Calculated properties

Al₂Nb₂Ti₃ (space group R-3m, #166), neutral Nb-on-Ti antisite defect (Nb(Ti)) (next to 6 Al, 2 Nb and 6 Ti), 28-atom cell | DFT (LDA) | density of states within about 0.4 eV of the Fermi level: 1.101 states/eV per atom
Ni₂ZrSi₂ (space group I4/mmm, #139), Mo at the Zr position (Mo(Zr)), 1 in 5 | DFT (LDA) | density of states within about 0.4 eV of the Fermi level: 0.586 states/eV per atom
A15 AuTi₃, Cr at the Au position (Cr(Au)), 1 in 8 | DFT-r2SCAN | substitution energy: 2.6 eV
FeCuCa₂O₃Se(1 0 0) surface (space group P4/nmm, #129), 7.6 Å film | DFT-HSE06 (remark: doubtful) | computed band gap: 0.3 eV
Sn₆Se₅ (space group C2/m, #12) | PET-OMAD-S (machine-learned potential) | volume: 26 Å³ per atom
BiPtBaO₆ (space group P312, #149), S at the O position (S(O)), 1 in 18 | DFT-r2SCAN | density of states within about 0.4 eV of the Fermi level: 0.591 states/eV per atom
Na₅RbAs₂(0 1 0) surface (space group Immm, #71), 13.4 Å film | DFT-PBEsol | electron affinity: 2.5 eV
4H-SnS2 (space group P63mc), Au substituting for Sn, 1 in 18 | DFT-r2SCAN | computed widest gap near the Fermi level: 0.457 eV | computed gap between filled and empty levels: 0.400 eV; vs experiment: undoped SnS2 (4-layer polytype, P63mc): band gap 2.22 eV (optical absorption)
L12 Rh₃Zr, Na at the Zr position (Na(Zr)), 1 in 8 | DFT-r2SCAN | density of states within about 0.4 eV of the Fermi level: 0.870 states/eV per atom
SnCdTlKTe₄(0 1 0) surface (space group I222, #23), 12.6 Å film | HISS | ionization energy: 6.3 eV
Sc3Ru2IrAl3 (space group P-62m) | N12 | density of states within about 0.2 eV of the Fermi level: 0.754 states/eV per atom
BiPd₁₄Zr (space group P4/mmm, #123), neutral Pd monovacancy (V(Pd)) (site 5 of 5), 32-atom cell | DFT-r2SCAN | mean outward shift of the defect site's first shell of neighbours: -0.040 Å | largest shift of a host atom: 0.096 Å